Calculated properties

formula & symmetry & measured & method & result \\
\hline
Cs2PdPt2S4 & C2/m & - & PET-MAD-S 1.6 (machine-learned potential) & VRH shear modulus G 10.87 GPa; E$_{VRH}$ 28.71 GPa; maximum phonon frequency at Γ (simulation cell) 381.4 cm-1; mixing enthalpy with respect to Fmmm Cs$_2$Pt$_3$S$_4$ and Fmmm Cs$_2$Pd$_3$S$_4$ -3.677 meV/atom; VRH Poisson's ratio 0.320; longitudinal wave speed c$_L$ in a polycrystal 2.618 km/s \\
cubic B$_4$PN$_3$ & P$\bar{4}$3m & - & PET-MAD-S 1.6 (machine-learned potential) & VRH shear modulus G 258.5 GPa; E$_{VRH}$ 588.6 GPa; maximum phonon frequency at Γ (simulation cell) 1161 cm-1; mixing enthalpy with respect to F$\bar{4}$3m BN and F$\bar{4}$3m BP 541.3 meV/atom \\
C & Fd-3m & shear modulus 535.7 GPa (295 K, Voigt-Reuss-Hill average of measured elastic constants), Young's modulus 1200 GPa (diamond, approximate value), C11 1079 GPa (single crystal, 300 K), C12 124 GPa (diamond, single crystal, 298 K, adiabatic), C44 550 GPa (diamond, single crystal, 298 K), Poisson's ratio 0.07 (diamond, CVD) & DFT-LDA & VRH shear modulus G 536.1 GPa; E$_{VRH}$ 1162 GPa; single-crystal elastic constant C11 1093 GPa; single-crystal elastic constant C12 151.8 GPa; single-crystal elastic constant C44 584.9 GPa; VRH Poisson's ratio 0.084 \\
orthorhombic W$_2$Co$_2$BP & Pmn2$_1$ & - & MACE-MPA-0 (machine-learned potential) & VRH shear modulus G 139.4 GPa; E$_{VRH}$ 366.7 GPa; VRH Poisson's ratio 0.315; longitudinal wave speed c$_L$ in a polycrystal 6.257 km/s; polycrystalline shear wave velocity 3.250 km/s; θ$_D$^el 486.1 K \\
hexagonal Tl$_2$VCS & P$\bar{6}$m2 & - & PET-OMat-S (machine-learned potential) & VRH shear modulus G 25.07 GPa; E$_{VRH}$ 66.23 GPa; single-crystal elastic constant C11 116.3 GPa; single-crystal elastic constant C12 65.51 GPa; single-crystal elastic constant C13 19.20 GPa; single-crystal elastic constant C33 119.5 GPa \\
tetragonal RuCoAl$_2$ & P4/mmm & - & MACE-MPA-0 (machine-learned potential) & VRH shear modulus G 116.0 GPa; E$_{VRH}$ 287.8 GPa; single-crystal elastic constant C11 321.6 GPa; single-crystal elastic constant C12 120.0 GPa; single-crystal elastic constant C13 107.2 GPa; single-crystal elastic constant C33 349.0 GPa \\
trigonal SbPbAsO$_6$ & P312 & - & MACE-MPA-0 (machine-learned potential) & VRH shear modulus G 47.20 GPa; E$_{VRH}$ 122.2 GPa; single-crystal elastic constant C11 224.5 GPa; single-crystal elastic constant C12 99.41 GPa; single-crystal elastic constant C13 48.90 GPa; single-crystal elastic constant C33 117.2 GPa \\
chalcopyrite MgSiAs2 & I-42d & - & r2SCAN+rVV10 & VRH shear modulus G 31.65 GPa; E$_{VRH}$ 82.04 GPa; single-crystal elastic constant C11 107.6 GPa; single-crystal elastic constant C12 47.05 GPa; single-crystal elastic constant C13 56.05 GPa; single-crystal elastic constant C33 76.28 GPa \\